Computed values

Calculations on Ni2PdSi4 [Cm] with MACE-MPA-0 (machine-learned potential) yield a formation enthalpy of -0.33 eV per atom.
Calculations on Al substituting for Co in Cr2Co [I4/mmm] (1 in 9) with v2-sregTM yield a density of states within about 0.4 eV of the Fermi energy of 0.925 states/eV per atom.
Calculations on the (010) face of Pb2SnSSe2 [Imm2, orthorhombic] (12.0 Å thick layer) with MS-PBEl yield a CBM depth below vacuum of 3.12 eV.
Calculations on germanium at the oxygen position (site 3 of 3) in barium metaniobate [Pbam, orthorhombic] (x_Ge = 8.33%) with TPSSh yield a calculated largest eigenvalue gap in the neighborhood of the Fermi level of 1.075 eV and a calculated gap between the highest occupied and lowest unoccupied levels of 0.000 eV. In the lab, undoped BaNb2O6 (C2221) shows a band gap of 3.77 eV (powder, diffuse reflectance).
With r2SCAN+rVV10, we obtain for a neutral silver vacancy in Pd5Ag4 [I4/mmm, tetragonal] (27-site supercell) a density of states within about 0.4 eV of the Fermi energy of 0.657 states/eV per atom.
With r2SCAN meta-GGA, we obtain for the (110) face of MgAgBi [F-43m, cubic] (16.4 Å thick layer) a surface formation energy of 0.55 J/m2.
Calculations on Y2IrSi [Amm2] with PET-OMat-S (machine-learned potential) (remark: without LO-TO splitting) yield a highest Γ-point phonon frequency of 312 cm^-1.
With DFT (PBEsol), we obtain for the (10-11) face of CaSn2Bi2 [R-3m, rhombohedral] (11.6 Å thick layer) a surface formation energy of 0.78 J/m2.
Calculations on Ti4Ru2NiAl9 [P4mm] with HSE06 hybrid DFT yield a density of states within about 0.4 eV of the Fermi energy of 0.486 states/eV per atom.
With HSE06 hybrid DFT, we obtain for the (100) surface of Hf2ZrC3 [I4/mmm] (9.8 Å film) a work function Φ of 3.31 eV.
Calculations on a (0001)-oriented film of Sc3Rh2 (~11 Å thick) with DFT (PBEsol) yield a work function Φ of 2.84 eV.
Calculations on a (100)-oriented film of Fe2Pt2Ni5 (about 12 Å thick, orientation given in the ordered crystal's axes, with cobalt in place of the outermost nickel) with DFT (PBEsol) yield a density of states within about 0.2 eV of the Fermi energy of 1.050 states/eV per atom, a spin polarization near the Fermi level of -65.80 % and a largest on-site spin moment of 2.782 μ_B.
With r2SCAN+rVV10, we obtain for Tl2SnF2Br4 [C2/m, monoclinic] a hole conductivity effective mass (directional harmonic mean) of 1.010 m_e.
With LAK, we obtain for the (010) face of lithium cyanide [Pnma, orthorhombic] (9.1 Å thick layer) an ionisation energy of 8.12 eV.
With r2SCAN meta-GGA, we obtain for indium at the hafnium position in cubic FeHfF6 (1/4 substitution) an a of 8.054 Å, a ⟨dNN⟩ (dopant site, 6-fold coordination) of 2.085 Å and a change in average atomic volume of -0.497 %.
With HSE12, we obtain for Mg6TeSe5 [C2/m, monoclinic] (remark: doubtful) a hole conductivity effective mass (directional harmonic mean) of 0.593 m_e.
Calculations on the (110) surface of ZrIrCuAl [F-43m] (8.9 Å film) with HSE06 hybrid DFT yield a work function Φ of 3.87 eV.
Calculations on Hf6Zr2N [Fm-3m, cubic] with DFT (PBEsol) yield a VRH Poisson's ratio of 0.313, an aggregate compressional wave velocity VP of 4.039 km/s, a polycrystalline transverse sound velocity of 2.106 km/s and a Debye characteristic temperature from elastic data of 260.2 K.
With DFT (PBEsol), we obtain for K2YScTe8 [P422] a cell volume per atom of 32.1 Å^3/atom.
Calculations on a (101) film of Au2In (about 9 Å thick, with Cu for the outermost In) with HSE12 yield a calculated bandgap energy of 0.00 eV.
With BEEF-vdW, we obtain for a nanosheet of WMoVSe6 an ionisation energy of 5.56 eV.
With DD-r2SCANH, we obtain for arsenic at the antimony position in Sb2Se2Te [R-3m, rhombohedral] (1/14 substitution) a calculated largest eigenvalue gap in the neighborhood of the Fermi level of 0.890 eV and a calculated gap between the highest occupied and lowest unoccupied levels of 0.890 eV.
Calculations on a neutral P-on-Ga antisite (site 1 of 5) in Ga5AlNP5 [Pm] (24-atom cell, from the pure elements) with r2SCAN meta-GGA yield a formation energy of 2.80 eV.
With r2SCAN meta-GGA, we obtain for NiCu2Al [I-4m2, tetragonal] a density of states within about 0.2 eV of the Fermi energy of 0.418 states/eV per atom and an average vF of 6.768 10⁵ m/s.